Relaxed structures from a DFT study of Sc on Ti's site in PbTiO3 (P4mm)

They can include metastable forms and reference structures, such as a clean host or a free molecule. Learned potentials proposed many of the starting structures, and made any amorphous part.

A periodic cell (O36Pb12ScTi11, charge -1), relaxed in r2SCAN with forces of up to 0.13 eV/Å left:
60
Lattice="7.6846 -3.8423 4.4826 3.8423 7.6846 -4.4826 -3.8423 7.6846 4.4826" pbc="T T T"
Pb 3.834 7.678 -4.376
O 3.83 5.739 -2.81
Ti 5.766 5.743 -2.356
O 1.925 1.925 -0.586
O 1.915 5.78 -0.603
O 5.765 5.763 -0.59
O 1.92 9.603 -0.594
Pb -0.003 3.844 0.119
Pb 3.837 3.846 0.121
Pb 7.691 3.84 0.079
Pb -0.003 7.686 0.102
Pb 3.875 7.719 0.099
Pb 7.648 7.718 0.097
Pb -0.008 11.527 0.088
Pb 3.877 11.49 0.1
O -0.084 1.917 1.649
O 1.916 -0.084 1.652
O 5.781 -0.006 1.682
O 3.926 1.92 1.658
O 7.695 1.908 1.652
O 5.785 3.848 1.68
O 9.58 3.831 1.667
O 1.919 3.93 1.659
O -0.002 5.785 1.689
O 3.855 5.779 1.691
O 7.673 5.765 1.66
O 1.917 7.699 1.67
O 5.768 7.669 1.702
O -0.009 9.602 1.681
O 3.825 9.604 1.7
O 1.911 11.512 1.667
Ti 5.781 1.921 2.132
Ti 9.605 1.919 2.124
Ti 1.929 5.784 2.142
Ti 5.767 5.755 2.14
Ti 9.585 5.766 2.122
Ti 1.912 9.608 2.135
Ti 5.766 9.605 2.077
Sc 1.919 1.921 2.189
O 5.753 -1.915 3.898
O 5.778 1.929 3.898
O -1.916 5.745 3.899
O 1.933 5.766 3.907
O 5.783 5.761 3.901
O 1.937 9.61 3.893
O 5.766 9.597 3.852
O 1.921 1.926 4.138
Pb 3.811 3.811 4.59
Pb -0.005 7.682 4.603
Pb 3.853 7.68 4.573
O 5.746 0.012 6.166
O 3.86 1.925 6.183
O 5.759 3.844 6.174
O 1.924 3.858 6.19
O 0.01 5.742 6.17
O 3.844 5.758 6.167
O 5.754 7.677 6.157
Ti 5.771 1.918 6.625
Ti 1.921 5.773 6.623
Ti 5.756 5.756 6.616

A periodic cell (O36Pb12ScTi11, charge +1), relaxed in r2SCAN with forces of up to 0.14 eV/Å left:
60
Lattice="7.6846 -3.8423 4.4826 3.8423 7.6846 -4.4826 -3.8423 7.6846 4.4826" pbc="T T T"
Pb 3.793 7.659 -4.376
O 3.848 5.795 -2.781
Ti 5.824 5.822 -2.461
O 6.087 6.09 -0.696
O 1.943 2.001 -0.575
O 1.912 5.78 -0.584
O 1.873 9.587 -0.56
Pb -0.03 3.846 0.096
Pb 3.813 3.846 0.057
Pb 7.629 3.848 0.095
Pb 0.031 7.706 0.142
Pb 3.924 7.674 0.087
Pb -0.007 11.534 0.122
Pb 3.843 11.53 0.079
Pb 7.646 7.695 0.292
O 1.937 -0.078 1.417
O 3.949 1.921 1.441
O 5.751 -0.007 1.533
O 1.982 3.912 1.633
O 7.647 5.816 1.647
O 3.877 9.568 1.628
O -0.101 1.932 1.664
O 7.658 1.889 1.729
O 9.533 3.857 1.667
O -0.022 5.729 1.695
O 3.889 5.809 1.667
O 1.902 7.685 1.658
O 0 9.599 1.695
O 1.969 11.54 1.662
O 5.786 3.842 1.762
O 5.808 7.67 1.751
Sc 1.98 1.873 2.038
Ti 5.722 1.867 2.099
Ti 9.576 1.92 2.146
Ti 1.951 5.762 2.119
Ti 1.949 9.611 2.088
Ti 5.739 5.723 2.224
Ti 9.586 5.736 2.161
Ti 5.75 9.623 2.177
O 5.406 -1.596 3.823
O 2.014 9.616 3.839
O 5.455 1.627 3.859
O -1.905 5.666 3.919
O 1.974 5.736 3.876
O 5.721 9.62 3.937
O 2.356 1.489 3.985
O 5.746 5.743 3.982
Pb 0.041 7.706 4.397
Pb 3.82 3.806 4.63
Pb 3.858 7.693 4.554
O 0.019 5.748 5.959
O 5.654 0 6.123
O 3.84 1.907 6.242
O 1.906 3.848 6.21
O 5.74 3.83 6.223
O 5.764 7.694 6.183
O 3.81 5.774 6.254
Ti 1.864 5.832 6.557
Ti 5.735 5.785 6.629
Ti 5.774 1.928 6.654

A periodic cell (O69Pb23ScTi22, charge -1), relaxed in r2SCAN with forces of up to 0.16 eV/Å left:
115
Lattice="-11.5269 3.8423 0 0 -11.5269 4.4826 -3.8423 7.6846 8.9651" pbc="T T T"
Pb -11.526 3.843 0.129
O -3.845 -1.94 1.675
O -9.602 -0.015 1.661
O -5.753 -0.012 1.676
O -1.943 -0.017 1.689
O -11.535 1.892 1.693
O -7.669 1.891 1.689
O -3.849 1.907 1.667
O -9.602 3.753 1.655
Ti -9.604 -1.921 2.13
Ti -5.76 -1.923 2.132
Ti -1.922 -1.926 2.137
Ti -9.601 1.903 2.138
Ti -5.757 1.916 2.14
Ti -1.939 1.918 2.142
O -9.605 -5.764 3.913
O -5.739 -5.761 3.885
O -1.927 -5.761 3.894
O -9.602 -1.897 3.884
O -5.758 -1.92 3.89
O -1.929 -1.929 3.896
O -9.601 1.917 3.902
O -5.751 1.909 3.899
O -1.924 1.916 3.907
O -9.606 5.765 4.151
Pb -7.682 -7.682 4.614
Pb -3.842 -7.683 4.591
Pb -11.528 -3.841 4.613
Pb -7.682 -3.838 4.614
Pb -3.842 -3.833 4.588
Pb -11.53 0.012 4.586
Pb -7.677 0.008 4.587
Pb -3.833 0.002 4.586
Pb -3.839 3.843 4.589
Pb -11.491 3.878 4.59
Pb -7.715 3.879 4.592
O -11.615 -5.765 6.139
O -7.594 -5.759 6.142
O -9.605 -3.752 6.138
O -9.606 0.011 6.149
O -5.738 -7.693 6.182
O -1.944 -7.673 6.179
O -3.833 -5.749 6.153
O -5.74 -3.824 6.179
O -1.929 -3.831 6.165
O -11.538 -1.893 6.173
O -7.67 -1.893 6.178
O -3.837 -1.905 6.166
O -5.751 0.006 6.163
O -11.527 1.922 6.174
O -7.681 1.919 6.174
O -3.843 1.923 6.165
O -13.448 3.845 6.173
O -9.603 3.825 6.194
O -5.755 3.842 6.173
O -11.544 5.765 6.198
O -7.663 5.765 6.196
O -13.45 7.682 6.168
Ti -5.744 -5.759 6.63
Ti -1.921 -5.753 6.626
Ti -9.604 -1.902 6.625
Ti -5.755 -1.911 6.63
Ti -1.919 -1.915 6.624
Ti -9.605 1.914 6.626
Ti -5.764 1.922 6.622
Ti -13.458 5.763 6.63
Ti -9.604 5.765 6.577
Ti -5.751 5.763 6.626
Sc -9.605 -5.762 6.676
O -9.605 5.756 8.35
O -5.756 -5.759 8.395
O -13.457 -1.907 8.385
O -9.606 -1.916 8.389
O -5.75 -1.909 8.389
O -13.448 1.924 8.383
O -9.609 1.905 8.386
O -5.761 1.915 8.379
O -13.462 5.756 8.39
O -5.75 5.755 8.385
O -13.445 9.578 8.369
Pb -11.491 -3.881 9.073
Pb -7.719 -3.878 9.073
Pb -3.845 -3.839 9.076
Pb -11.532 -0.003 9.076
Pb -7.684 -0.007 9.069
Pb -3.842 -0.004 9.078
Pb -11.522 3.844 9.067
Pb -7.691 3.845 9.059
Pb -3.844 3.838 9.071
Pb -11.513 7.673 9.059
Pb -7.692 7.67 9.061
O -3.837 -5.761 10.645
O -7.686 -1.917 10.649
O -9.606 0.002 10.647
O -5.765 0 10.648
O -7.685 1.918 10.638
O -9.607 3.838 10.64
O -5.772 3.834 10.643
O -11.523 5.758 10.643
O -9.605 -3.823 10.678
O -5.758 -3.843 10.655
O -11.525 -1.916 10.652
O -3.84 -1.919 10.66
O -13.448 0.004 10.659
O -11.529 1.921 10.656
O -3.846 1.916 10.652
O -13.446 3.839 10.655
Ti -13.442 -1.926 11.099
Ti -9.605 -1.911 11.11
Ti -5.769 -1.924 11.1
Ti -13.447 1.922 11.117
Ti -9.604 1.921 11.095
Ti -5.768 1.922 11.101
O -9.604 -1.915 12.868
O -5.788 -1.925 12.853

A periodic cell (O69Pb23ScTi22, charge +1), relaxed in r2SCAN:
115
Lattice="-11.5269 3.8423 0 0 -11.5269 4.4826 -3.8423 7.6846 8.9651" pbc="T T T"
Pb -0.038 0.001 0.113
O -7.667 1.915 1.518
O -9.57 3.744 1.462
O -3.841 -1.93 1.7
O -9.577 0.01 1.716
O -5.772 0.021 1.745
O -1.955 -0.009 1.723
O -3.873 1.939 1.743
O -11.506 1.931 1.77
Ti -5.757 -1.907 2.149
Ti -9.539 1.968 2.084
Ti -5.82 1.983 2.08
Ti -9.599 -1.904 2.166
Ti -1.911 -1.919 2.171
Ti -1.931 1.912 2.187
O -9.301 2.213 3.85
O -6.086 2.246 3.84
O -9.629 -5.733 3.918
O -5.685 -5.741 3.862
O -1.894 -5.733 3.915
O -9.609 -1.899 3.92
O -5.744 -1.927 3.909
O -1.952 -1.91 3.934
O -1.922 1.907 3.947
O -9.167 5.313 4.007
Pb -7.66 -7.689 4.419
Pb -3.876 3.837 4.537
Pb -3.805 -7.69 4.564
Pb -11.519 -3.857 4.643
Pb -3.862 -3.864 4.601
Pb -7.681 -3.806 4.567
Pb -11.564 -0.039 4.618
Pb -7.687 0.022 4.577
Pb -3.81 -0.049 4.588
Pb -11.463 3.836 4.591
Pb -7.706 3.846 4.782
O -7.58 -5.779 5.945
O -5.759 -7.695 6.006
O -3.865 1.968 6.143
O -13.469 3.842 6.147
O -5.838 3.845 6.127
O -11.498 5.734 6.15
O -13.417 7.67 6.097
O -1.918 -7.681 6.2
O -11.595 -5.793 6.199
O -3.847 -5.779 6.215
O -9.576 -3.77 6.182
O -5.756 -3.849 6.237
O -1.92 -3.838 6.173
O -11.526 -1.879 6.18
O -7.665 -1.88 6.179
O -3.844 -1.896 6.155
O -9.58 0.036 6.163
O -5.772 0.033 6.154
O -11.51 1.95 6.184
O -7.688 1.979 6.152
O -7.662 5.733 6.245
O -9.559 3.821 6.251
Sc -9.538 -5.826 6.546
Ti -5.8 -5.813 6.568
Ti -1.927 -5.775 6.643
Ti -9.585 -1.914 6.637
Ti -5.768 -1.93 6.628
Ti -1.928 -1.921 6.614
Ti -5.736 1.901 6.644
Ti -13.442 5.757 6.572
Ti -9.627 1.895 6.69
Ti -9.602 5.765 6.652
Ti -5.741 5.782 6.661
O -6.046 -6.052 8.332
O -13.449 5.772 8.33
O -13.48 9.519 8.326
O -13.418 -1.942 8.405
O -9.595 -1.906 8.399
O -5.744 -1.907 8.385
O -13.481 1.902 8.373
O -9.611 1.883 8.444
O -5.737 1.914 8.394
O -9.62 5.79 8.409
O -5.717 5.758 8.415
Pb -11.526 7.655 9.038
Pb -7.674 -3.9 9.059
Pb -11.549 -3.814 9.078
Pb -3.81 -3.804 9.083
Pb -11.516 -0.001 9.091
Pb -7.662 -0.016 9.077
Pb -3.826 0.014 9.081
Pb -11.531 3.851 9.1
Pb -7.669 3.861 9.094
Pb -3.815 3.858 9.105
Pb -7.698 7.704 9.116
O -3.861 -5.82 10.614
O -9.581 -3.876 10.611
O -5.758 -3.87 10.633
O -11.518 -1.95 10.628
O -7.667 -1.939 10.623
O -3.839 -1.943 10.636
O -7.658 1.921 10.642
O -9.604 3.847 10.64
O -13.467 -0.01 10.658
O -9.594 -0.014 10.66
O -5.748 -0.002 10.672
O -11.535 1.909 10.68
O -3.828 1.93 10.664
O -13.452 3.843 10.665
O -5.755 3.847 10.674
O -11.527 5.754 10.665
Ti -13.457 -1.945 11.061
Ti -9.576 -1.938 11.07
Ti -5.762 -1.921 11.096
Ti -13.449 1.935 11.123
Ti -9.577 1.93 11.076
Ti -5.747 1.928 11.116
O -9.56 -1.967 12.826
O -5.784 -1.935 12.849

A periodic cell (O36Pb12ScTi11, charge +1), relaxed in HSE06 with forces of up to 0.11 eV/Å left:
60
Lattice="7.6846 -3.8423 4.4826 3.8423 7.6846 -4.4826 -3.8423 7.6846 4.4826" pbc="T T T"
Pb 3.804 7.651 -4.341
O 3.844 5.796 -2.779
Ti 5.823 5.826 -2.437
O 6.074 6.071 -0.718
O 1.939 1.988 -0.599
O 1.907 5.777 -0.615
O 1.87 9.594 -0.601
Pb -0.031 3.848 0.125
Pb 3.822 3.844 0.09
Pb 7.628 3.85 0.121
Pb 3.927 7.67 0.119
Pb 3.837 11.546 0.119
Pb 0.027 7.712 0.167
Pb -0.009 11.536 0.16
Pb 7.636 7.697 0.339
O 1.938 -0.081 1.421
O 3.957 1.923 1.438
O 5.751 -0.009 1.533
O 1.987 3.905 1.636
O 7.645 5.832 1.619
O 1.901 7.681 1.643
O 3.879 9.566 1.624
O -0.097 1.937 1.68
O 7.656 1.887 1.723
O 9.526 3.859 1.67
O -0.031 5.721 1.689
O 3.887 5.813 1.662
O 5.814 7.672 1.742
O -0.002 9.6 1.691
O 1.97 11.541 1.657
O 5.788 3.848 1.754
Sc 2.001 1.859 2.044
Ti 5.724 1.867 2.116
Ti 1.946 5.754 2.115
Ti 1.947 9.611 2.087
Ti 9.573 1.92 2.155
Ti 5.732 5.723 2.219
Ti 9.594 5.731 2.16
Ti 5.747 9.63 2.186
O 5.392 -1.579 3.8
O 5.475 1.642 3.832
O 1.971 5.74 3.833
O 2.01 9.61 3.797
O 2.431 1.421 3.95
O -1.906 5.676 3.876
O 5.744 5.741 3.938
O 5.714 9.62 3.907
Pb 0.047 7.7 4.42
Pb 3.853 7.693 4.59
Pb 3.821 3.813 4.673
O 0.018 5.749 5.964
O 5.626 0.002 6.09
O 3.836 1.91 6.239
O 1.903 3.85 6.212
O 5.739 3.836 6.219
O 5.765 7.693 6.186
O 3.808 5.776 6.261
Ti 5.77 1.938 6.648
Ti 1.856 5.844 6.581
Ti 5.733 5.792 6.643

A periodic cell (O36Pb12ScTi11, charge -1), relaxed in HSE06 with forces of up to 0.16 eV/Å left:
60
Lattice="7.6846 -3.8423 4.4826 3.8423 7.6846 -4.4826 -3.8423 7.6846 4.4826" pbc="T T T"
Pb 3.838 7.683 -4.341
O 3.827 5.738 -2.812
Ti 5.768 5.743 -2.351
O 1.924 1.924 -0.614
O 1.914 5.778 -0.635
O 5.765 5.758 -0.625
O 1.915 9.603 -0.625
Pb 7.691 3.841 0.11
Pb -0.005 7.686 0.136
Pb 3.88 7.723 0.124
Pb 7.649 7.724 0.122
Pb -0.007 11.529 0.12
Pb 3.883 11.488 0.123
Pb -0.004 3.839 0.156
Pb 3.836 3.844 0.158
O 1.917 -0.092 1.646
O -0.092 1.918 1.647
O 7.693 1.908 1.648
O 5.783 -0.009 1.679
O 3.932 1.919 1.651
O 5.788 3.85 1.678
O 9.58 3.831 1.665
O 1.919 3.935 1.652
O -0.005 5.787 1.687
O 3.858 5.782 1.686
O 7.674 5.767 1.658
O 1.917 7.698 1.664
O 5.772 7.67 1.695
O -0.011 9.603 1.679
O 3.825 9.604 1.692
O 1.912 11.511 1.662
Ti 5.78 1.921 2.138
Ti 9.603 1.92 2.134
Ti 1.929 5.783 2.144
Ti 5.769 5.757 2.147
Ti 9.586 5.769 2.132
Ti 1.913 9.607 2.138
Ti 5.766 9.607 2.086
Sc 1.919 1.92 2.197
O 5.765 9.596 3.819
O 5.754 -1.916 3.865
O 5.78 1.928 3.864
O -1.917 5.746 3.87
O 1.933 5.767 3.87
O 5.782 5.76 3.868
O 1.934 9.607 3.856
O 1.922 1.923 4.128
Pb 3.806 3.805 4.615
Pb -0.007 7.682 4.641
Pb 3.851 7.68 4.604
O 5.746 0.017 6.166
O 3.86 1.927 6.179
O 5.76 3.847 6.171
O 1.926 3.858 6.181
O 0.012 5.74 6.166
O 3.846 5.757 6.165
O 5.754 7.676 6.153
Ti 5.77 1.922 6.637
Ti 1.923 5.77 6.631
Ti 5.755 5.758 6.63

A periodic cell (O36Pb12ScTi11, net moment 1 μB), relaxed in HSE06 with forces of up to 0.19 eV/Å left:
60
Lattice="7.6846 -3.8423 4.4826 3.8423 7.6846 -4.4826 -3.8423 7.6846 4.4826" pbc="T T T"
Pb 3.811 7.68 -4.34
O 3.827 5.757 -2.805
Ti 5.774 5.773 -2.386
O 5.836 5.864 -0.657
O 1.929 1.952 -0.589
O 1.916 5.787 -0.626
O 1.881 9.607 -0.629
Pb -0.02 3.845 0.141
Pb 3.838 3.845 0.135
Pb 7.665 3.855 0.115
Pb 0.003 7.696 0.15
Pb 3.861 7.689 0.131
Pb -0.02 11.524 0.137
Pb 3.848 11.539 0.149
Pb 7.585 7.775 0.279
O 1.931 -0.091 1.557
O 3.946 1.918 1.566
O 7.657 5.812 1.626
O 1.938 11.518 1.648
O 5.771 -0.014 1.657
O -0.09 1.928 1.666
O 7.679 1.901 1.682
O 9.556 3.846 1.67
O 1.951 3.92 1.652
O 5.787 3.857 1.702
O -0.014 5.758 1.692
O 3.864 5.796 1.679
O 1.909 7.687 1.654
O -0.008 9.604 1.691
O 3.846 9.593 1.663
O 5.775 7.679 1.75
Sc 1.955 1.895 2.098
Ti 5.767 1.91 2.133
Ti 9.589 1.924 2.141
Ti 1.93 5.767 2.139
Ti 9.586 5.755 2.131
Ti 1.922 9.599 2.119
Ti 5.746 5.745 2.176
Ti 5.74 9.625 2.158
O 1.968 9.604 3.832
O 5.688 -1.867 3.854
O 5.683 1.87 3.864
O -1.882 5.692 3.885
O 5.769 5.738 3.896
O 1.943 5.756 3.863
O 5.724 9.622 3.88
O 2.164 1.692 4.068
Pb 3.835 3.827 4.647
Pb 0.032 7.686 4.565
Pb 3.842 7.688 4.613
O 5.697 0.016 6.118
O 0.016 5.724 6.101
O 3.848 1.924 6.242
O 1.922 3.84 6.181
O 5.758 3.839 6.21
O 3.845 5.755 6.202
O 5.755 7.68 6.176
Ti 1.918 5.783 6.62
Ti 5.778 1.93 6.653
Ti 5.754 5.772 6.652

A periodic cell (O36Pb12ScTi11, charge +1), relaxed in DD-RSH-CAM with forces of up to 0.21 eV/Å left:
60
Lattice="7.6846 -3.8423 4.4826 3.8423 7.6846 -4.4826 -3.8423 7.6846 4.4826" pbc="T T T"
Pb 3.806 7.645 -4.321
O 3.843 5.796 -2.78
Ti 5.825 5.826 -2.432
O 6.075 6.069 -0.727
O 1.944 1.987 -0.61
O 1.906 5.776 -0.627
O 1.863 9.597 -0.62
Pb -0.03 3.848 0.142
Pb 3.818 3.839 0.109
Pb 7.627 3.844 0.136
Pb 3.926 7.668 0.138
Pb 3.832 11.553 0.137
Pb 0.03 7.718 0.179
Pb -0.01 11.537 0.175
Pb 7.637 7.697 0.343
O 1.937 -0.085 1.427
O 3.958 1.923 1.444
O 5.751 -0.009 1.537
O 1.986 3.907 1.636
O 7.645 5.836 1.61
O 1.903 7.683 1.639
O 3.88 9.568 1.628
O -0.102 1.936 1.678
O 7.656 1.887 1.719
O 9.524 3.857 1.672
O -0.032 5.724 1.687
O 3.886 5.815 1.667
O 5.817 7.672 1.734
O -0.001 9.6 1.689
O 1.973 11.541 1.656
O 5.789 3.849 1.753
Sc 2.003 1.854 2.05
Ti 5.723 1.865 2.118
Ti 1.944 5.755 2.113
Ti 1.948 9.611 2.087
Ti 9.572 1.919 2.156
Ti 5.733 5.725 2.212
Ti 9.591 5.731 2.153
Ti 5.75 9.629 2.18
O 5.389 -1.575 3.79
O 5.478 1.641 3.82
O 1.963 5.745 3.819
O 2.004 9.605 3.784
O 2.446 1.404 3.942
O -1.905 5.677 3.859
O 5.75 5.746 3.919
O 5.719 9.616 3.888
Pb 0.048 7.7 4.437
Pb 3.852 7.692 4.606
Pb 3.823 3.82 4.691
O 0.018 5.748 5.97
O 5.62 0.004 6.083
O 3.837 1.909 6.231
O 5.736 3.839 6.218
O 1.905 3.851 6.212
O 5.765 7.692 6.189
O 3.809 5.778 6.258
Ti 5.768 1.939 6.642
Ti 1.854 5.846 6.585
Ti 5.734 5.793 6.644

A periodic cell (O36Pb12ScTi11, charge -1), relaxed in DD-RSH-CAM:
60
Lattice="7.6846 -3.8423 4.4826 3.8423 7.6846 -4.4826 -3.8423 7.6846 4.4826" pbc="T T T"
Pb 3.834 7.68 -4.325
O 3.826 5.738 -2.814
Ti 5.767 5.739 -2.354
O 1.912 5.775 -0.651
O 1.922 1.923 -0.627
O 5.767 5.758 -0.641
O 1.914 9.602 -0.639
Pb 7.69 3.842 0.127
Pb 3.881 7.722 0.142
Pb 7.651 7.724 0.143
Pb -0.01 11.529 0.136
Pb 3.883 11.491 0.142
Pb -0.008 3.845 0.171
Pb 3.839 3.848 0.168
Pb -0.009 7.685 0.151
O 7.694 1.908 1.645
O 1.918 -0.095 1.651
O 5.783 -0.009 1.682
O -0.096 1.919 1.652
O 3.936 1.919 1.657
O 5.786 3.849 1.679
O 9.58 3.83 1.665
O 1.921 3.939 1.657
O -0.006 5.787 1.689
O 3.858 5.779 1.688
O 7.674 5.765 1.659
O 1.916 7.7 1.664
O 5.772 7.668 1.688
O -0.012 9.603 1.68
O 3.822 9.605 1.686
O 1.912 11.51 1.661
Ti 5.784 1.921 2.136
Ti 9.603 1.918 2.13
Ti 1.929 5.787 2.141
Ti 5.769 5.758 2.142
Ti 9.582 5.769 2.13
Ti 1.911 9.607 2.135
Ti 5.766 9.606 2.069
Sc 1.919 1.921 2.206
O 5.778 1.928 3.849
O 1.934 9.606 3.841
O 5.762 9.596 3.79
O 5.756 -1.918 3.852
O -1.919 5.749 3.857
O 1.934 5.766 3.855
O 5.783 5.761 3.851
O 1.923 1.924 4.134
Pb 3.809 3.808 4.636
Pb 3.85 7.676 4.62
Pb -0.003 7.678 4.652
O 5.748 0.017 6.17
O 3.863 1.929 6.174
O 5.761 3.847 6.176
O 1.927 3.86 6.175
O 0.013 5.743 6.168
O 3.846 5.758 6.17
O 5.753 7.676 6.152
Ti 5.77 1.923 6.635
Ti 1.924 5.77 6.629
Ti 5.755 5.758 6.626

A periodic cell (O36Pb12ScTi11, net moment 1 μB), relaxed in DD-RSH-CAM:
60
Lattice="7.6846 -3.8423 4.4826 3.8423 7.6846 -4.4826 -3.8423 7.6846 4.4826" pbc="T T T"
Pb 3.807 7.672 -4.329
O 3.825 5.754 -2.809
Ti 5.77 5.768 -2.383
O 5.82 5.843 -0.672
O 1.933 1.949 -0.593
O 1.917 5.791 -0.642
O 1.881 9.607 -0.646
Pb -0.035 3.857 0.149
Pb 3.846 3.853 0.145
Pb 7.663 3.865 0.124
Pb -0.002 7.694 0.16
Pb 3.86 7.675 0.151
Pb -0.019 11.521 0.15
Pb 3.839 11.547 0.173
Pb 7.589 7.773 0.275
O 1.93 -0.097 1.562
O 3.952 1.92 1.568
O 1.949 3.925 1.648
O 7.654 5.816 1.625
O 1.938 11.515 1.641
O 5.775 -0.016 1.661
O -0.096 1.93 1.661
O 7.68 1.906 1.677
O 9.556 3.848 1.673
O 5.787 3.86 1.701
O -0.014 5.761 1.694
O 3.862 5.798 1.685
O 1.911 7.689 1.656
O 5.773 7.681 1.747
O -0.007 9.603 1.694
O 3.848 9.593 1.668
Sc 1.955 1.893 2.067
Ti 5.772 1.912 2.139
Ti 9.589 1.923 2.136
Ti 1.927 5.766 2.14
Ti 9.582 5.759 2.125
Ti 1.924 9.602 2.119
Ti 5.748 5.749 2.171
Ti 5.745 9.622 2.158
O 5.698 -1.877 3.844
O 1.965 9.602 3.82
O 5.7 1.886 3.852
O -1.881 5.691 3.87
O 5.769 5.739 3.881
O 1.941 5.755 3.851
O 5.723 9.621 3.868
O 2.158 1.7 4.063
Pb 0.038 7.673 4.585
Pb 3.844 7.687 4.633
Pb 3.85 3.833 4.67
O 5.693 0.02 6.113
O 0.016 5.719 6.103
O 3.848 1.925 6.239
O 1.924 3.838 6.181
O 5.759 3.843 6.214
O 3.847 5.752 6.203
O 5.755 7.677 6.18
Ti 5.776 1.928 6.649
Ti 1.917 5.78 6.625
Ti 5.756 5.773 6.657
